Computed values

[PBEsol0] SnSSe [P3m1], using the GeSSe cell parameters: theoretical band gap = 1.45 eV; vs expt.: SnSSe (alloy, P-3m1): band gap = 1.59 eV (nanostructure, diffuse reflectance)
[MS2] simple cubic tin, pressure: 0.5 GPa: volume = 27.3 Å³ per atom; vs expt.: Sn (I41/amd) at ambient pressure: volume = 27.05 Å³/atom (diffraction)
[PBE+SOC] Na2H2SbCl [Pm] (remark: doubtful: it includes the strain energy of another functional's geometry): formation energy = -0.59 eV per atom
[DFT (PBE)] Ag2Ni3Sn2 intermetallic [Cm], under biaxial strain of -1.5% in the (010) plane: density of states within about 0.2 eV of the Fermi level = 0.605 states/eV per atom
[HSE06@PBE] Pb2SiSe4 [P2_1/c]: theoretical band gap = 2.36 eV
[GFN1-xTB (tight binding)] B2NP [P-6m2] (remark: doubtful: it relaxed to a cell whose proportions differ from the given one's by over 8%; without LO-TO splitting): highest zone-center phonon = 1362 cm⁻¹
[DFT (PBE)] Cd2AsBr [R-3m]: density = 6.071 g/cm³, mean distance to the nearest neighbour = 2.877 Å, lattice constant a = 4.182 Å, lattice constant c = 20.57 Å, mean distance from the Br site to its 6 nearest neighbours = 3.168 Å
[DFT (PBEsol)] 3R-copper aluminum oxide, under biaxial strain of -1.6% in the (0001) plane (remark: doubtful): hole mass (harmonic mean over directions) = 1.856 m_e; vs expt.: unstrained CuAlO2 (delafossite 3R, R-3m): hole mass = 0.6 m_e (single crystal, in the basal plane, 300 K, ARPES)
[DFT-LDA] W3AlC2 [P63/mmc], -2.4% uniaxial strain along [0001]: density of states within about 0.4 eV of the Fermi level = 0.634 states/eV per atom
[optB88-vdW] PbLi2NAs [P4/mmm], under biaxial strain of -0.5% in the (001) plane: density of states within about 0.2 eV of the Fermi level = 0.638 states/eV per atom, energy relative to the unstrained cell = 0.400 meV/atom, mean in-plane stress, positive in tension = -0.751 GPa
[r2SCAN meta-GGA] HfPtSi [F-43m]: electron effective mass = 1.04 electron masses
[MS2] CuO (cupric oxide), sheet: density of states within about 0.4 eV of the Fermi level = 0.421 states/eV per atom
[r2SCAN meta-GGA] TiO2 (titanium dioxide) [P4_2/nmc]: lowest optical phonon at the zone centre (negative if imaginary) = -70.08 cm⁻¹, mean electronic relative permittivity = 7.087, long-wavelength refractive index (mean over directions) = 2.662, birefringence (extraordinary less ordinary index) = -0.426; vs expt.: TiO2 (anatase, I41/amd): refractive index = 2.55 (visible); TiO2 (phase not stated): size of the birefringence = 0.287 (single crystal); TiO2 (rutile, P42/mnm): electronic permittivity = 7.3 (square of refractive index)
[r2SCAN meta-GGA] Sn2Rb2H5Br [P4/mmm], using the Rb2Pb2H5Br cell parameters: theoretical band gap = 0.00 eV
[GW (G0W0 from PBE)] cubic zirconia [Fm-3m], pressure: 6 GPa: theoretical smallest direct gap = 5.197 eV; vs expt.: ZrO2 (monoclinic, P21/c) at ambient pressure: smallest direct gap = 5.3 eV (electron energy loss spectroscopy)
[DFT-LDA] AlSiGeNbO8 [I-4m2]: density = 4.872 g/cm³, mean distance to the nearest neighbour = 1.721 Å, lattice constant a = 6.281 Å, lattice constant c = 6.023 Å, mean distance from the Al site to its 8 nearest neighbours = 2.084 Å
[DFT-LDA] gallium aluminum nitride Ga2AlN3 [I-4m2]: bulk modulus = 200 GPa
[DFT (PBE)] V2Ni [Fm-3m], at 6 GPa (remark: without LO-TO splitting): highest zone-center phonon = 242 cm⁻¹
[DFT-LDA] InB5N6 [Amm2]: electron effective mass = 0.65 electron masses
[r2SCAN meta-GGA] PbSi3C2Ge2 [P3m1], pressure: 4 GPa (remark: doubtful: the k-mesh, or the interpolation on it, may be too coarse): density of states within about 0.2 eV of the Fermi level = 0.159 states/eV per atom
[HSE06 hybrid DFT] wurtzite AlSb [P63mc]: theoretical smallest direct gap = 1.685 eV; vs expt.: AlSb (F-43m): smallest direct gap = 2.21 eV (298 K)
[MACE-MPA-0 (machine-learned potential)] zirconium platinum silicide ZrPt7Si8 [Pm]: formation energy = -0.64 eV per atom
[SevenNet-l3i5 (machine-learned potential)] rubidium lithium tantalum oxide RbLiTa2O6 [R32]: volume = 12.8 Å³ per atom
[rigid-ion Morse (force field)] SnSi2O6 [C2], under biaxial strain of -1.6% in the (001) plane (remark: doubtful: it relaxed to a cell whose proportions differ from the given one's by over 8%): volume = 14.4 Å³ per atom
[DFT-LDA] SiGe [R-3m], under biaxial strain of -1.5% in the (11-20) plane (remark: without LO-TO splitting): highest zone-center phonon = 496 cm⁻¹; vs expt.: Si0.5Ge0.5 (diamond-type random alloy, Fd-3m): highest zone-centre phonon = 490 cm⁻¹ (film, 300 K, Raman scattering)
[SevenNet-l3i5 (machine-learned potential)] zirconium zinc phosphide ZrZnP [P-62m]: lowest optical phonon at the zone centre (negative if imaginary) = 61.52 cm⁻¹
[PET-OMat-S (machine-learned potential)] ZnPbSeTe [P3m1]: volume = 34.9 Å³ per atom
[EAM (force field)] Fe7Co5Ni2 [P2/m], +1% biaxial strain in the (001) plane: volume = 11.5 Å³ per atom
[RPBE] HgCd3STe3 [Pm] (remark: doubtful: the gap is so narrow that the bands may be crossed or inverted): theoretical smallest direct gap = 0.119 eV
[GFN1-xTB (tight binding)] Ge7Si3 [R3m]: volume = 23.6 Å³ per atom
[MACE-MPA-0 (machine-learned potential)] CuYOSe [R3m]: bulk modulus = 76 GPa
[DFT (PBE)] tantalum ruthenium nitride TaRuN2 [P-6m2]: theoretical band gap = 0.00 eV